MoSTe [Cm] (uniaxial [010] strain of -3%) was studied in rVV10, where its volume equals 22.5 Å³/atom. Within r²SCAN, cadmium silicon phosphide (CdSiP2) [I-42d] ((100) plane strained biaxially by +2%) is found to have an energy relative to the unstrained cell of 6.296 meV/atom and a mean in-plane stress, positive in tension of 2.333 GPa. Within PET-OMat-S (machine-learned potential), Ta3VN2 [P3m1] is found to have a volume of 12.8 Å³/atom. Within GGA-PBEsol, anosovite-type tantalum(V) nitride is found to have a volume of 12.7 Å³/atom. In experiments on Ta3N5 (Cmcm), the volume is 12.73 Å³/atom (diffraction). Within LDA (VWN), Sn3TeSe5 [R3] (under biaxial strain of +1.5% in the (0001) plane, other dimensions fixed) is found to have a calculated smallest direct gap of 0.412 eV. Within TPSS, Mg6CuGa2 [P-62m] is found to have a density of states within about 0.2 eV of the Fermi level of 0.386 states/eV per atom. Within vdW-DF3-opt1, ReMoS3Te [P3m1] (at p = 1.5 GPa) is found to have a volume of 18.5 Å³/atom. Within vdW-DF2, tin(IV) selenide (SnSe2) [I-42d] (remark: doubtful: it relaxed to a cell whose proportions differ from the given one's by over 8%) is found to have a lowest optical phonon at the zone centre (negative if imaginary) of 28.16 cm⁻¹. MgLaCu2Al [I-4m2] was studied in vdW-DF3-opt2, where its calculated band gap equals 0.00 eV. Within r²SCAN, MgHg4S4Se [R3m] (-0.8% biaxial strain in the (0001) plane) is found to have a lowest optical phonon at the zone centre (negative if imaginary) of 18.11 cm⁻¹. HfVSi2O7 [C2] was studied in DFT-LDA (remark: doubtful: it includes the strain energy of another functional's geometry), where its energy of formation equals -3.08 eV/atom. Within GGA-PBEsol, In3GaP2Sb2 [Cm] (remark: without LO-TO splitting) is found to have a top optical phonon of 317 cm-1. AuRhS2 [R-3m] was studied in r2SCAN-L, where its volume equals 19.3 Å³/atom. Hf3TaC2N2 [Cmmm] was studied in mBEEF, where its density of states within about 0.2 eV of the Fermi level equals 0.270 states/eV per atom. Within r2SCAN+SOC, Hg3Se2Te [P3m1] is found to have a volume of 31.2 Å³/atom. Y2O2ClI [P4mm] (constrained to the La2O2ClI lattice) was studied in HSE, where its calculated band gap equals 4.38 eV. Within DFT-LDA, zirconium monogermanide (ZrGe) [Cmcm] is found to have a lowest optical phonon at the zone centre (negative if imaginary) of 103.6 cm⁻¹. indium tantalate (InTaO4) [Cmmm] (uniaxial [100] strain of -1%) was studied in GGA-PBEsol (remark: without LO-TO splitting), where its top optical phonon equals 810 cm-1. As measured, unstrained InTaO4 (P2/c) has a highest zone-centre phonon of 829 cm⁻¹ (powder, Raman scattering). Within r2SCAN+D3(BJ)-ATM+SOC, copper aluminum telluride (CuAlTe2) [Pm] (at p = 0.5 GPa) is found to have a volume of 25.9 Å³/atom. MoRu2Si [P4/mmm] was studied in MS-PBEl, where its volume equals 13.4 Å³/atom. Ta2Nb2AsN3 [Pmm2] was studied in r²SCAN, where its lowest optical phonon at the zone centre (negative if imaginary) equals 83.62 cm⁻¹. Hf2NbAlC4 [Pmmm] was studied in HSE, where its volume equals 11.5 Å³/atom. CuAuBi3 [P21/m] was studied in GGA-PBEsol, where its bulk modulus equals 54 GPa. Within r²SCAN, Lu3ScSe3O4 [Amm2] (remark: doubtful) is found to have a long-wavelength refractive index (mean over directions) of 4.047. Ca3PCl3 [Cmmm] was studied in r²SCAN (remark: without LO-TO splitting), where its top optical phonon equals 277 cm-1. RaSnO3 [Pm-3m] was studied in GGA-PBEsol, where its lowest optical phonon at the zone centre (negative if imaginary) equals 123.2 cm⁻¹ and its birefringence (extraordinary less ordinary index) equals 0.000. ReAlPb [I4mm] was studied in DFT-LDA, where its volume equals 17.3 Å³/atom. CsZnI3 [Cmc21] (at p = 6 GPa) was studied in revM06, where its calculated band gap equals 5.26 eV. Within rVV10, SnPbSeTe [Pmc21] is found to have a lowest optical phonon at the zone centre (negative if imaginary) of 12.06 cm⁻¹. FeC2N2S2 [P-1] was studied in rVV10, where its bulk modulus equals 24 GPa. InGa4N5 [Imm2] was studied in GGA-PBEsol (remark: doubtful), where its hole mass (harmonic mean over directions) equals 0.323 m_e. Re4S3Se5 [P3m1] was studied in SCAN+rVV10, where its volume equals 20.0 Å³/atom.